Calculated properties

WAlO4 (space group P21/c)
functional: LDA
density of states N(E) averaged over approximately E_F ± 0.4 eV: 0.462 states/eV per atom

Rb2AlH5 (space group P4/mmm)
functional: PET-OMAD-S (machine-learned potential)
bulk modulus K: 18 GPa

RbPdH3 (space group P63/mmc)
functional: MACE-MPA-0 (machine-learned potential)
ΔE_f: -0.26 eV per atom

Mg2SO (space group Cmmm), +3.6% shear strain between [010] and [100]
functional: r2SCAN+D3(BJ)-ATM
remark: without LO-TO splitting
ω_max(Γ): 556 cm⁻¹

Ag3PO4 (space group I-42m)
functional: MS2
volume: 14.2 Å³/atom
measured: Ag3PO4 (P-43n): volume 13.68 Å³/atom (diffraction)

Ti6TaMoGe4 (space group C2/m)
functional: GGA-PBEsol
remark: without LO-TO splitting
ω_max(Γ): 321 cm⁻¹

BaSr5Si2O10 (space group Fmm2)
functional: r²SCAN
density: 4.954 g/cm³
average nearest-neighbour interatomic distance: 2.045 Å
cell length a: 9.825 Å
b-axis length: 10.85 Å
unit-cell parameter c: 9.956 Å
mean separation ⟨d⟩ between barium and its 8 closest neighbors: 2.746 Å

SnGeSSe (space group R3m), at 1 GPa
functional: HSE
calculated direct band gap: 0.440 eV

wurtzite LiCl
functional: HSE06+BSE
binding energy E_b of the lowest-energy direct exciton: 1.075 eV
energy of the first bright exciton: 6.272 eV
refractive index at 589 nm including excitonic effects: 1.734
measured: LiCl (Fm-3m): refractive index 1.662 (at 589.3 nm, immersion method)

CuAuMg6Zn4 (space group Imm2)
functional: LDA
ΔE_f: -0.13 eV per atom

ordered TaWS3.5Se0.5 (space group P3m1)
functional: r²SCAN
remark: doubtful: it includes the strain energy of another functional's geometry
ΔE_f: -0.85 eV per atom

LuRu (space group Pm-3m)
functional: PET-OMAD-S (machine-learned potential)
Hill shear modulus: 52.88 GPa
aggregate Young's modulus Y (VRH): 139.9 GPa
C11: 218.5 GPa
C12: 87.90 GPa
C44: 45.92 GPa
Hill-averaged Poisson ratio: 0.323

Pb3ZnTe4 (space group C2/m)
functional: HSE
calculated bandgap energy: 0.39 eV

orthorhombic OsB2, +1% biaxial strain in the (001) plane
functional: GGA-PBEsol
electron-phonon mass enhancement parameter λ: 0.507
electron mean free path at 300 K: 5.939 nm
measured: unstrained OsB2 (orthorhombic, Pmmn): electron–phonon coupling constant 0.41 (ceramic, by McMillan's formula, heat capacity and Tc)

Ti4SnPN2 (space group P-6m2)
functional: MACE-MPA-0 (machine-learned potential)
ΔE_f: -1.28 eV per atom

Li2HgSiS3Se (space group Cm)
functional: evGW0@PBEsol
calculated direct band gap: 3.143 eV